First-principles data

With r2SCAN, we obtain for La4COBr2 (space group P-3m1, no. 164) a cell volume per atom of 24.0 Å3/atom. Calculations on Zr6N5 (space group C2/m, no. 12) with r2SCAN yield a cell volume per atom of 13.2 Å3/atom. With r2SCAN, we obtain for Ti4MoAl (space group Cmmm, no. 65) a cell volume per atom of 16.3 Å3/atom. Calculations on YBiZrO5 (space group R3m, no. 160) with r2SCAN+rVV10 yield a cell volume per atom of 13.1 Å3/atom. Calculations on La4TiNb4O15 (space group R-3c, no. 167) with r2SCAN yield a cell volume per atom of 13.4 Å3/atom. With r2SCAN+rVV10, we obtain for Rb2Hg6S7 (space group P4_2nm, no. 102) a cell volume per atom of 26.5 Å3/atom. Calculations on Na2MgSiS4 (space group I-42m, no. 121) with r2SCAN+rVV10 yield a cell volume per atom of 19.8 Å3/atom. With r2SCAN, we obtain for Cd2Sn2GeTe3Se2 (space group R3m) a cell volume per atom of 30.6 Å3/atom. Calculations on AgMgBeAlTe4 (space group I-4) with r2SCAN+rVV10 yield a cell volume per atom of 28.7 Å3/atom. Calculations on IrPt3Cu4As (space group Amm2, no. 38) with r2SCAN yield a cell volume per atom of 14.0 Å3/atom. With r2SCAN+U, we obtain for Cr2F5 (space group C2/c) a cell volume per atom of 12.8 Å3/atom. In the lab, Cr2F5 (C2/c) shows a volume of 12.87 Å³/atom (diffraction). With rev-vdW-DF2, we obtain for YI2 (space group I4/mmm) a cell volume per atom of 32.9 Å3/atom. Calculations on Ba3GaN3 (space group P21/c) with HSEsol yield a cell volume per atom of 19.2 Å3/atom. With r2SCAN, we obtain for Cu2MgTe2 (space group P-3m1, no. 164) a cell volume per atom of 21.8 Å3/atom. Calculations on Ba7Sn4Sb3O21 (space group R-3m, no. 166) with r2SCAN+rVV10 yield a cell volume per atom of 14.5 Å3/atom. With r2SCAN+rVV10, we obtain for sulfur tetrafluoride (space group Fdd2, no. 43) a cell volume per atom of 14.5 Å3/atom. With r2SCAN+rVV10, we obtain for Hg2In4O2S5Cl2 (space group Pm) a cell volume per atom of 23.1 Å3/atom. Calculations on Cr2Ti2O7 (space group P-1, no. 2) with HSEsol yield a cell volume per atom of 9.9 Å3/atom. Calculations on NaSnAs (space group R3m) with HSE06+D3 yield a cell volume per atom of 26.0 Å3/atom. With r2SCAN+rVV10, we obtain for Y4SbTe3 (space group Pm-3m, no. 221) a cell volume per atom of 29.1 Å3/atom. With r2SCAN, we obtain for RuSb2S (space group P2_1/c, no. 14) a cell volume per atom of 22.9 Å3/atom. Calculations on CaLaNd2Te4 (space group P4/mmm) with r2SCAN yield a cell volume per atom of 32.8 Å3/atom. Calculations on SrCu8Au4Zn (space group I4/mcm) with r2SCAN yield a cell volume per atom of 15.6 Å3/atom. Calculations on 2H-WTe2 (space group P63/mmc) with rev-vdW-DF2 yield a cell volume per atom of 25.5 Å3/atom. Calculations on AgCuAl2Te4 (space group I-42m, no. 121) with HSE06 yield a cell volume per atom of 29.1 Å3/atom. With r2SCAN, we obtain for beryllium telluride (space group R3m, no. 160) a cell volume per atom of 22.6 Å3/atom. With r2SCAN, we obtain for YBeVO4 (space group Pnma, no. 62) a cell volume per atom of 11.1 Å3/atom. With r2SCAN+rVV10, we obtain for AgCuHgZnBr6 (space group C2, no. 5) a cell volume per atom of 28.5 Å3/atom. Calculations on PbTi2SnW2O12 (space group P1, no. 1) with r2SCAN yield a cell volume per atom of 12.4 Å3/atom. Calculations on ZrNb2N (space group P4/nmm, no. 129) with r2SCAN yield a cell volume per atom of 15.2 Å3/atom. Calculations on Sc2TaB6 (space group P6/mmm) with r2SCAN yield a cell volume per atom of 9.6 Å3/atom. Calculations on Cs2RbVTe3Se (space group Pmn2_1, no. 31) with r2SCAN+rVV10 yield a cell volume per atom of 40.5 Å3/atom.